Simulation summary

1. MgSiN2 (P3m1), at 12 GPa: PBE+D3(BJ) mean atomic volume 10.1 Å³/atom
2. ScZnInO4 (No. 160), ε_biax = +1% in the (0001) plane: MACE-MPA-0+D3(BJ) (machine-learned potential) mean atomic volume 13.0 Å³/atom
3. KAlHf2O6 (Amm2): LDA mean atomic volume 17.0 Å³/atom
4. Ca2AuAs (No. 225), ε_biax = -3% in the (110) plane: PBEsol mean atomic volume 21.9 Å³/atom
5. ordered Hf0.75Ti0.25O2 (No. 10), ε_biax = +1% in the (100) plane: SCAN mean atomic volume 11.9 Å³/atom
6. InGaO3 (Cm), -2% uniaxial strain along [010]: PBEsol mean atomic volume 11.8 Å³/atom [experiment: unstrained InGaO3 (P63/mmc): volume 11.42 Å³/atom (diffraction)]
7. PbSiC2 (No. 156), P3m1 chemical order, 25% hetero-pairs: PBE mean atomic volume 14.4 Å³/atom
8. PtInAl (No. 216), ε_biax = +2.4% in the (001) plane: LDA mean atomic volume 19.6 Å³/atom
9. BaLaSn2O6 (No. 155), under an applied pressure of 12 GPa: PBE mean atomic volume 14.0 Å³/atom
10. Cd2HgS2Se (Imm2): PET-MAD-S 1.6 (machine-learned potential) mean atomic volume 26.7 Å³/atom
11. HfNbO4 (No. 115), under an applied pressure of 5 GPa: PBEsol mean atomic volume 10.3 Å³/atom
12. MgZn3O4 (Amm2): rigid-ion Morse (force field) mean atomic volume 12.3 Å³/atom